Simulation summary

## La₂ZnPdO₆ (P2₁/c)
r²SCAN results
G: 59.6 GPa
E: 159 GPa
Poisson's coefficient ν: 0.33
ρ_calc: 7.27 g/cm^3
B: 158 GPa
elastic anisotropy index Aᵁ: 0.25

## CaAlSi₂ (P-3m1)
r²SCAN results
G: 39.9 GPa
E: 98.9 GPa
Poisson's coefficient ν: 0.24
ρ_calc: 2.43 g/cm^3
B: 60.3 GPa
elastic anisotropy index Aᵁ: 0.65

## Ag₄Cu₆F₁₉ (I23)
r²SCAN results
G: 14.8 GPa
E: 40.8 GPa
Poisson's coefficient ν: 0.38
ρ_calc: 5.12 g/cm^3
B: 55.5 GPa
elastic anisotropy index Aᵁ: 1.9

## Si₆₄F (P-43m)
r²SCAN results
G: 59.4 GPa
E: 148 GPa
Poisson's coefficient ν: 0.25
ρ_calc: 2.33 g/cm^3
B: 96.8 GPa
elastic anisotropy index Aᵁ: 0.18

## ScNiBC (P4/nmm)
r²SCAN results
G: 107 GPa
E: 270 GPa
Poisson's coefficient ν: 0.26
ρ_calc: 4.94 g/cm^3
B: 187 GPa
elastic anisotropy index Aᵁ: 0.19

## Au2SiTe3 (Imm2)
r2SCAN+rVV10 results
G: 17.5 GPa
E: 48.0 GPa
Poisson's coefficient ν: 0.37
ρ_calc: 7.65 g/cm^3
B: 60.0 GPa
elastic anisotropy index Aᵁ: 1.1

## LaPt₃Ge (I4mm)
r²SCAN results
G: 52.5 GPa
E: 142 GPa
Poisson's coefficient ν: 0.35
ρ_calc: 13.8 g/cm^3
B: 156 GPa
elastic anisotropy index Aᵁ: 0.07

## Zr3PdGa3 (C2/m)
r²SCAN results
G: 64.5 GPa
E: 166 GPa
Poisson's coefficient ν: 0.29
ρ_calc: 7.54 g/cm^3
B: 131 GPa
elastic anisotropy index Aᵁ: 0.63

## Ti₈C₃P₂N₃ (P-3m1)
r²SCAN results
G: 164 GPa
E: 399 GPa
Poisson's coefficient ν: 0.22
ρ_calc: 4.92 g/cm^3
B: 234 GPa
elastic anisotropy index Aᵁ: 0.10

## barytocalcite BaCa(CO₃)₂
r²SCAN results
G: 29.8 GPa
E: 77.3 GPa
Poisson's coefficient ν: 0.30
ρ_calc: 3.70 g/cm^3
B: 60.4 GPa
elastic anisotropy index Aᵁ: 1.3
expt.: density = 3.71 g/cm³ (barytocalcite), bulk modulus = 57 GPa (barytocalcite, monoclinic, single crystal, 300 K, high-pressure single-crystal and powder XRD)

## Ba₄SrO₅ (I4/m)
r²SCAN results
G: 39.7 GPa
E: 102 GPa
Poisson's coefficient ν: 0.28
ρ_calc: 5.82 g/cm^3
B: 77.6 GPa
elastic anisotropy index Aᵁ: 0.03

## Ti₃O₅ (P2/c)
r2SCAN+U results
G: 79.3 GPa
E: 209 GPa
Poisson's coefficient ν: 0.32
ρ_calc: 4.25 g/cm^3
B: 193 GPa
elastic anisotropy index Aᵁ: 0.13
expt.: Ti3O5 (C2/m): density = 4.24 g/cm³ (298 K)